First-principles data

compound	space group	case	method	remark	result	lab value
lanthanum gold gallium antimonide (La2Au4GaSb)	R-3m	biaxially strained by -1.2% in the (10-10) plane	PW91	doubtful	electronic DOS in a window of about ±0.2 eV centered on the Fermi energy 0.400 states/eV per atom	-
GeSiO4	C2	-1.5% uniaxial strain along [001]	rigid-ion Morse (force field)	-	V/N 17.3 Å^3/atom	-
tetragonal KSbF6	P4_2/mcm	under 10 GPa	HSE06@PBE	-	calculated minimum direct energy gap 7.831 eV	-
ordered Cd0.5Mg0.5S0.75Te0.25	Pmmm	under 8 GPa	DFT-PBEsol	-	electronic DOS in a window of about ±0.2 eV centered on the Fermi energy 0.078 states/eV per atom	-
ordered W0.25Mo0.75S1.5Se0.5	Cm	biaxially strained by +3% in the (100) plane	PBE+D3(BJ)	-	V/N 18.8 Å^3/atom	-
ZrNbCN	P4mm	+3% uniaxial strain along [001]	DFT-PBE	-	calculated VBM–CBM gap 0.00 eV	-
GaIn2AsSb2	Imm2	under biaxial strain of +3.6% in the (010) plane, other dimensions fixed	PET-OMat-S (machine-learned potential)	without LO-TO splitting	ω_max(Γ) 185 cm⁻¹	-
ordered Hf0.25Ti0.75Si	Pmn2_1	Pmn21-type order, 20% pairs of dissimilar atoms	WC	doubtful: it includes the strain energy of another functional's geometry	total energy with respect to the P21/m configuration with 30% unlike-atom pairs -6.705 meV per atom	-
rock-salt ZnTe	Fm-3m	-	DFT (r2SCAN)	without LO-TO splitting	ω_max(Γ) 55 cm⁻¹	ZnTe (zinc blende, F-43m): highest zone-centre phonon = 177 cm⁻¹ (single crystal, 300 K, off-resonance Raman)
In2GaAlN4	P3m1	-1% biaxial strain in the (0001) plane	DFT (LDA)	-	calculated minimum direct energy gap 0.476 eV	-
ordered GaP0.4As0.4Sb0.2	Imm2	-	GFN1-xTB (tight binding)	without LO-TO splitting	ω_max(Γ) 314 cm⁻¹	-
ordered Mg0.5Zn0.5GeO3	R3	biaxially strained by +1% in the (0001) plane	DFT-PBEsol	-	elastic strain energy 2.310 meV per atom; mean in-plane stress (negative in compression) 4.174 GPa	-